Simulation summary

Task: estimate the LDA result for the tetragonal KNa2AsO4(100) surface [I-42m] (d_slab = 8.6 Å).
Answer: IP 6.24 eV

Q: What does GGA-PBE give for the orthorhombic calcium stannate(001) surface (d_slab = 5.6 Å)?
A: The IP is 5.33 eV.
In experiments on CaSnO3 (Pnma), the ionisation energy is 8.305 eV (film, 12 nm, in situ UPS).